DFT results

Cd$_{5}$S$_{2}$Se$_{2}$Te (I$\bar{4}$m2)
functional: HSEsol
calculated lowest direct band-gap energy E$_{dir}$: 1.300 eV

ZrI$_{4}$ (C2/c), biaxially strained by -1.5% in the (001) plane
functional: PBE0@PBE
calculated lowest direct band-gap energy E$_{dir}$: 3.498 eV

In4YSc3N8 (P3m1), -3% biaxial strain in the (11-20) plane, other dimensions held
functional: r2SCAN meta-GGA
calculated lowest direct band-gap energy E$_{dir}$: 1.266 eV

Ga2AlSb3 (Pm), +1% uniaxial strain along [001]
functional: HSE06@PBE
calculated lowest direct band-gap energy E$_{dir}$: 0.881 eV

Hf$_{2}$SeSF$_{4}$ (P4/mmm), [001]–[110] shear strain: +1.8%
functional: DFT (PBE)
calculated lowest direct band-gap energy E$_{dir}$: 1.291 eV

stishovite (SiO2) (P42/mnm), +2.4% shear strain between [100] and [001]
functional: HSE06@PBE
calculated lowest direct band-gap energy E$_{dir}$: 7.833 eV
observed: unstrained SiO2 (P42/mnm): optical gap 8.75 eV (single crystal, 290 K, optical absorption threshold)

Cs$_{2}$SiTe$_{4}$ (P$\bar{1}$)
functional: DFT (PBE)
calculated lowest direct band-gap energy E$_{dir}$: 1.409 eV

ordered CsCl$_{0.6}$Br$_{0.4}$ (Cmmm), -1% uniaxial strain parallel to [010]
functional: DFT (PBEsol)
calculated lowest direct band-gap energy E$_{dir}$: 4.720 eV

RbBiO$_{2}$ (R$\bar{3}$m)
functional: BLYP
calculated lowest direct band-gap energy E$_{dir}$: 1.533 eV

ordered Sn$_{0.25}$Si$_{0.75}$ (R3m)
functional: HSE06 hybrid DFT
calculated lowest direct band-gap energy E$_{dir}$: 0.873 eV

SnSi$_{2}$O$_{6}$ (C222)
functional: mBJ
calculated lowest direct band-gap energy E$_{dir}$: 5.465 eV

LiBiO$_{3}$ (R$\bar{3}$c), biaxially strained by +2% in the (0001) plane
functional: PBE0@PBE
calculated lowest direct band-gap energy E$_{dir}$: 2.048 eV
observed: unstrained LiBiO3 (Pccn): optical gap 1.63 eV (diffuse reflectance)

AlTaO$_{4}$ (P2$_{1}$)
functional: mBJ
calculated lowest direct band-gap energy E$_{dir}$: 4.368 eV

alpha-V$_{2}$O$_{5}$ (Pmmn)
functional: LDA+U
calculated lowest direct band-gap energy E$_{dir}$: 2.300 eV
observed: smallest direct gap 2.3 eV (powder, diffuse reflectance)

Ti$_{3}$SiO$_{8}$ (C2/m)
functional: r2SCAN meta-GGA
calculated lowest direct band-gap energy E$_{dir}$: 1.863 eV

ZnSnP$_{2}$ (P$\bar{4}$m2)
functional: optB88-vdW
calculated lowest direct band-gap energy E$_{dir}$: 0.371 eV
observed: ZnSnP2 (chalcopyrite, I-42d): band gap 1.66 eV (at Γ)